Simulation summary

SevenNet-0 (machine-learned potential) gives Cs3FeF6 [Fm-3m] a frequency of the lowest Γ-point optical mode (negative values denote imaginary frequencies) of -60.81 cm⁻¹.
SevenNet-0 (machine-learned potential) gives Fe2Co5Pd3 [P3m1] a frequency of the lowest Γ-point optical mode (negative values denote imaginary frequencies) of -38.96 cm⁻¹.
RPBE gives NaLiTa2O6 [R3] (remark: doubtful: it includes the strain energy of another functional's geometry) an E_form of -2.52 eV/atom.
DFT-PBEsol gives ordered Sn0.25Ge0.375Si0.375 [Cm] a lattice parameter a of 13.53 angstrom, a unit-cell parameter b of 4.100 angstrom, a lattice parameter c of 7.125 angstrom, a crystal density of 4.603 g/cc, an average distance from each atom to its closest neighbor of 2.439 angstrom and a ∠(a, c) of the conventional cell of 100.0 °.
PW91+SOC predicts that α-Zr [P63/mmc] (-3% biaxial strain in the (10-10) plane) (remark: doubtful) has an average Fermi velocity of 2.860 10⁵ m/s.
SevenNet-l3i5+D3(BJ) (machine-learned potential) predicts that NaCaBO3 [C2/c] (remark: without LO-TO splitting) has a maximum zone-center phonon frequency (no LO-TO splitting) of 1221 cm⁻¹.
DFT-r2SCAN gives TiWTaC3 [P3m1] (-1.5% isotropic strain within the (0001) plane) a density of electronic states g(E) within roughly 0.2 eV on either side of the Fermi level of 0.330 states/eV per atom.
GFN1-xTB (tight binding) predicts that α-PbO2-type titanium dioxide (under uniaxial strain of +1% in the [001] direction) has a calculated min. direct gap of 2.015 eV. In experiments on unstrained TiO2 (anatase, I41/amd), the smallest direct gap is 3.5 eV.
RPBE predicts that monoclinic HfO2 [P21/c] (remark: doubtful: it includes the strain energy of another functional's geometry) has an E_form of -3.27 eV/atom. In the lab, it shows a formation enthalpy of -3.955 eV/atom (298 K, Barin thermochemical tables).
rVV10 predicts that SnTiS2Se2 [P3m1] (+0.5% biaxial strain in the (0001) plane) has a lattice parameter a of 3.705 angstrom, a lattice parameter c of 11.86 angstrom, a crystal density of 4.578 g/cc, an average distance from each atom to its closest neighbor of 2.592 angstrom, a shortest bond length from Ti to its first coordination sphere of 2.476 angstrom and a maximum first-shell Ti–neighbour separation r_max of 2.646 angstrom.
DFT-PBEsol gives ordered MnS0.5Te0.5 [Pm] (under uniaxial strain of +1.5% in the [100] direction) (remark: doubtful) a lattice parameter a of 6.482 angstrom.
TPSS gives ordered Cd0.5Zn0.5O [P4/mmm] a calculated energy band gap of 0.00 eV.
DFT-PBEsol predicts that TiNbSi4 [F222] (under uniaxial strain of -1.6% in the [100] direction) has a maximum first-shell Si–neighbour separation r_max of 3.238 angstrom and a mean transverse normal strain of 0.248 %.
DFT-r2SCAN predicts that PdAu [Imm2] has an E_form of -0.09 eV/atom.
PET-OMat-S (machine-learned potential) gives manganese metagermanate (MnGeO3) [R3c] a V/N of 10.4 Å³ per atom. Experiment gives MnGeO3 (Pbca) a volume of 12.07 Å³/atom (diffraction).
RPBE gives ordered MgTe0.25Se0.75 [R3m] a hole eff. mass (directional harmonic avg.) of 0.534 mₑ.
rev-vdW-DF2 gives cubic BaMoO3 (-1% isotropic strain within the (110) plane) a V/N of 13.1 Å³ per atom.
DFT-PBE predicts that ScCuMn2S4 [P4/mmm] (P = 2 GPa) has a relative volume change of -2.454 %.
DFT-PBE predicts that Ag3Cu3Al2 [R-3m] has a density of electronic states g(E) within roughly 0.2 eV on either side of the Fermi level of 0.268 states/eV per atom.
DFT (LDA) predicts that a two-dimensional crystal of Sn3Ge5S4Se4 (both in-plane lattice constants changed by +3%) (remark: doubtful) has an ionization energy of 5.11 eV.
DFT-PBEsol predicts that PbGe2C [R3m] has an E_form of 0.68 eV/atom.
DFT-PBE gives YRe2SiC [Cmcm] (+2% isotropic strain within the (001) plane) a density of electronic states g(E) within roughly 0.2 eV on either side of the Fermi level of 0.480 states/eV per atom and a mean in-plane normal stress in the tension-positive convention of 5.604 GPa.
PBE+D3(BJ) gives hexagonal cadmium telluride (remark: without LO-TO splitting) a maximum zone-center phonon frequency (no LO-TO splitting) of 147 cm⁻¹. When CdTe (F-43m) is measured, the highest zone-centre phonon is 141 cm⁻¹ (Raman scattering).
DFT-PBEsol gives Ba2TiSnO6 [Fm-3m] a configurational energy (Pmm2 ordering taken as zero) of -10.79 meV atom⁻¹.